Computed values

Mn2Ga3 [P-3m1, no. 164], without spin polarization / DFT (PBEsol) / unit cell dimension a 4.089 Å / unit cell dimension c 4.900 Å / ρ 7.466 g/cm3 / mean distance to the closest neighbouring atom 2.405 Å
Ba2SrTi3O9 [Cm, no. 8] / DFT (PBEsol) / unit cell dimension a 16.80 Å / b lattice parameter 5.597 Å / unit cell dimension c 3.952 Å / ρ 5.806 g/cm3 / mean distance to the closest neighbouring atom 2.063 Å / β angle of the conventional unit cell 90.11 degrees
Ca2NiAu3Ga4 [P-4m2, no. 115] / r2SCAN meta-GGA / unit cell dimension a 4.215 Å / unit cell dimension c 10.84 Å / ρ 8.700 g/cm3 / mean distance to the closest neighbouring atom 2.673 Å / minimum distance from Ga to its nearest neighbors 2.491 Å / largest Ga–ligand distance in the first coordination shell 2.618 Å
IrAl8 [I4/mmm, no. 139] / r2SCAN meta-GGA / unit cell dimension a 8.360 Å / unit cell dimension c 3.919 Å / ρ 4.947 g/cm3 / mean distance to the closest neighbouring atom 2.707 Å / minimum distance from Al to its nearest neighbors 2.685 Å / largest Al–ligand distance in the first coordination shell 2.909 Å
Cs4CrSiBr12 [R-3m, no. 166] / DFT (PBEsol) / unit cell dimension a 7.455 Å / unit cell dimension c 36.61 Å / ρ 4.440 g/cm3 / mean distance to the closest neighbouring atom 2.717 Å
Pb6CdSTe6 [R3m, no. 160], -0.5% (0001) biaxial strain / r2SCAN meta-GGA / unit cell dimension a 4.497 Å / unit cell dimension c 77.77 Å / ρ 7.877 g/cm3 / mean distance to the closest neighbouring atom 3.161 Å / minimum distance from Cd to its nearest neighbors 3.075 Å / largest Cd–ligand distance in the first coordination shell 3.079 Å
Ag5Al4 [P-1, no. 2] / r2SCAN meta-GGA / unit cell dimension a 5.014 Å / b lattice parameter 5.016 Å / unit cell dimension c 6.954 Å / ρ 7.280 g/cm3 / mean distance to the closest neighbouring atom 2.736 Å / minimum distance from Ag to its nearest neighbors 2.726 Å
Cu2SiSe3 [Cc, no. 9], -1.6% (010) biaxial strain / r2SCAN meta-GGA / unit cell dimension a 6.571 Å / b lattice parameter 11.88 Å / unit cell dimension c 6.573 Å / ρ 5.352 g/cm3 / mean distance to the closest neighbouring atom 2.311 Å / minimum distance from Cu to its nearest neighbors 2.370 Å; vs expt.: Cu2SiSe3 (Cc): a = 6.669, b = 11.797, c = 6.633 Å (single crystal, single-crystal X-ray diffraction, on the paper's own axes); unstrained Cu2SiSe3 (β, monoclinic, Cc): density 5.237 g/cm³ (X-ray density)
TiMo2 [Fd-3m] / DFT (PBEsol) / unit cell dimension a 7.340 Å / ρ 8.053 g/cm3 / mean distance to the closest neighbouring atom 2.744 Å
TiNbNiSi3 [Amm2, no. 38] / r2SCAN meta-GGA / unit cell dimension a 3.538 Å / b lattice parameter 3.563 Å / unit cell dimension c 13.34 Å / ρ 5.604 g/cm3 / mean distance to the closest neighbouring atom 2.540 Å
TiCu6Al6 [Immm, no. 71] / r2SCAN meta-GGA / unit cell dimension a 4.968 Å / b lattice parameter 8.371 Å / unit cell dimension c 8.448 Å / ρ 5.586 g/cm3 / mean distance to the closest neighbouring atom 2.522 Å
LiNbFeSn [F-43m, no. 216] / HSE06 hybrid DFT / unit cell dimension a 6.074 Å / ρ 8.134 g/cm3 / mean distance to the closest neighbouring atom 2.630 Å / minimum distance from Nb to its nearest neighbors 2.630 Å / largest Nb–ligand distance in the first coordination shell 2.630 Å
FeSi2 [P4/mmm, no. 123] / DFT (PBEsol) / unit cell dimension a 2.676 Å / unit cell dimension c 5.106 Å / ρ 5.089 g/cm3 / mean distance to the closest neighbouring atom 2.335 Å; vs expt.: a = 2.69, c = 5.08 Å (ferdisilicite, tetragonal), density 4.74 g/cm³ (tetragonal, 298 K)
Cr3B4 [Immm, no. 71], external pressure of 4 GPa / r2SCAN meta-GGA / unit cell dimension a 2.887 Å / b lattice parameter 2.916 Å / unit cell dimension c 12.93 Å / ρ 6.076 g/cm3 / mean distance to the closest neighbouring atom 1.911 Å / minimum distance from B to its nearest neighbors 1.717 Å; vs expt.: Cr3B4 (Immm): a = 2.952, b = 2.986, c = 13.02 Å (diffraction, on the paper's own axes); Cr3B4 (orthorhombic, Immm) at ambient pressure: density 5.76 g/cm³
Cd4ZnHgTe6 [P1, no. 1] / HSE06 hybrid DFT / unit cell dimension a 7.949 Å / b lattice parameter 7.946 Å / unit cell dimension c 7.953 Å / ρ 5.995 g/cm3 / mean distance to the closest neighbouring atom 2.766 Å
InNi4Ga3 [R-3m] / r2SCAN meta-GGA / unit cell dimension a 4.114 Å / unit cell dimension c 21.05 Å / ρ 9.024 g/cm3 / mean distance to the closest neighbouring atom 2.466 Å / minimum distance from Ga to its nearest neighbors 2.380 Å / largest Ga–ligand distance in the first coordination shell 2.537 Å